HSEsol predicts that a (11-20)-oriented NbHf2TiC4 surface (space group R3m) (8.0 Å film) has a density of states within about 0.2 eV of the Fermi level of 0.203 states/eV per atom.

PBEsol predicts that neutral antisite Mo on the Si sublattice (next to 8 Mo and 2 Si) in Mo4TaSi3 (space group C2/c) (32-atom cell) has a density of states within about 0.4 eV of the Fermi level of 0.659 states/eV per atom.

r2SCAN predicts that a neutral Ga monovacancy (site 1 of 5) in AlGa7Sb8 (space group Pmm2) (32-atom cell, from the pure elements) has a formation energy of 2.44 eV.

HSE06 predicts that TiNiLa2O6 (space group R-3) (remark: not the ground state) has a largest spin moment on one atom of 1.734 μB. When TiNiLa2O6 (P21/c) is measured, the ordered moment is 2.05 μB (for Ni, 1.5 K, neutron powder diffraction).

r2SCAN gives a (10-11)-oriented Sn4NiPd2 surface (space group R-3m) (10.8 Å film) a surface energy of 0.82 J/m².

r2SCAN predicts that Pd substituting for Rh in CoRh4V4 (space group I4/mmm) (1 in 12) has a lattice constant a of 8.045 Å, a lattice constant c of 3.651 Å, a mean distance from the doped site to its 12 nearest neighbours of 2.647 Å and a change in volume per atom of 0.243 %.

r2SCAN+SOC gives a (010)-oriented Zr3S surface (space group Cmcm) (15.0 Å film) a work function of 3.82 eV.

HSE06+D3(BJ) predicts that Bi substituting for S in gallium(II) sulfide (space group R-3m) (1 in 26) (remark: doubtful: it includes the strain energy of another functional's geometry) has a substitution energy of 3.39 eV.

SevenNet-l3i5+D3(BJ) (machine-learned potential) predicts that a neutral Se monovacancy (site 1 of 2) in BiKSe2 (space group R3m) (28-atom cell, from the pure elements) has a formation energy of 1.88 eV.

SOGGA predicts that GdCuGe (space group P63/mmc) has a net magnetic moment of 2.35 μB per atom.

HSE06 gives a neutral Y monovacancy (next to 1 As, 2 P and 3 Se) in Y4AsPSe2 (space group P2/m) (32-atom cell) a density of states within about 0.4 eV of the Fermi level of 0.242 states/eV per atom.

r2SCAN predicts that a (100)-oriented Ta3Si surface (space group I-4) (10.2 Å film) has a density of states within about 0.2 eV of the Fermi level of 0.682 states/eV per atom.

PBEsol predicts that AgBa (space group Pnma) has a formation energy of -0.24 eV per atom.

HISS gives Ag10Pd7Cu (space group P1) (far pair) a density of states within about 0.4 eV of the Fermi level of 0.207 states/eV per atom.

r2SCAN predicts that a (0001)-oriented Pd3IrAs8 surface (space group R-3) (10.4 Å film) has a theoretical band gap of 0.00 eV.

HSE06 gives the (311) surface of Ni3Si (space group Pm-3m) (7.3 Å film) a theoretical band gap of 0.00 eV. Experiment gives bulk Ni3Si (Pm-3m) a band gap of 0 eV (metallic, no gap).

HSE06 predicts that a (11-20)-oriented Ga2InB2P5 surface (space group R3m) (5.4 Å film) (remark: doubtful: the cells may differ in a second way, such as a distortion that only some of them made, so their differences needn't come from the stated change) has an electron affinity of 4.20 eV.

LDA predicts that the neutral Ge self-interstitial in Cu2AuGeTe4 (space group I-42m) (32-atom cell) has a density of states within about 0.4 eV of the Fermi level of 0.307 states/eV per atom.

HSE06 gives the (100) surface of Cd2Hg3Te5 (space group Imm2) (6.9 Å film) a theoretical band gap of 1.70 eV.

r2SCAN gives Cd substituting for In (site 4 of 5) in GaIn5P2Sb4 (space group Pmm2) (1 in 10) a substitution energy of 0.55 eV.

HSEsol predicts that a (110)-oriented Zn3TiSc2 surface (space group P4/mmm) (4.6 Å film) (remark: doubtful: it includes the strain energy of another functional's geometry) has a surface energy of 1.67 J/m².

MS-PBEl predicts that a 2D sheet of Co3IrTe8 (space group C2/m) (2 layers) has a work function of 4.82 eV.

r2SCAN gives Co substituting for Ru in NiRu2Ba3O9 (space group P-3m1) (1 in 4) (remark: not the ground state) a substitution energy of 1.89 eV.

HSE06 gives Cu2HfSe3 (space group C2/m) a shortest distance between two atoms of 2.410 Å.

r2SCAN predicts that a neutral Al monovacancy (14-fold site) in Al3Rh2Ru (space group P4/mmm) (24-atom cell) has a density of states within about 0.4 eV of the Fermi level of 0.478 states/eV per atom.

HISS+SOC gives a (0001)-oriented In6PtSr2 surface (space group P-3m1) (12.6 Å film) (remark: doubtful: it includes the strain energy of another functional's geometry) a surface energy of 0.80 J/m².

HSE06 gives the (0001) surface of Ru2IrO6 (space group P-3m1) (8.2 Å film) (remark: doubtful: it includes the strain energy of another functional's geometry) a surface energy of 1.38 J/m².

MS-PBEl predicts that a neutral In monovacancy in InMnV6 (space group Pm-3) (32-atom cell, from the pure elements) (remark: doubtful: it includes the strain energy of another functional's geometry) has a formation energy of 2.86 eV.

PBEsol predicts that the (001) surface of ZrGe (space group Pnma) (10.7 Å film) has a density of states within about 0.2 eV of the Fermi level of 0.510 states/eV per atom.

HSE06 predicts that a (11-20)-oriented Ge2Si7C surface (space group R3m) (5.6 Å film) has a theoretical band gap of 0.00 eV.

PBEsol gives Be substituting for Fe in L12 Ni3Fe (space group Pm-3m) (1 in 8) a density of states within about 0.4 eV of the Fermi level of 0.826 states/eV per atom, a spin polarisation near the Fermi level of -53.03 %, a net spin moment of the cell of 33.61 μB and a largest spin moment on one atom of 2.850 μB.

PBEsol predicts that Sc substituting for Lu in zircon lutetium orthovanadate (1 in 8) has a substitution energy of 0.63 eV.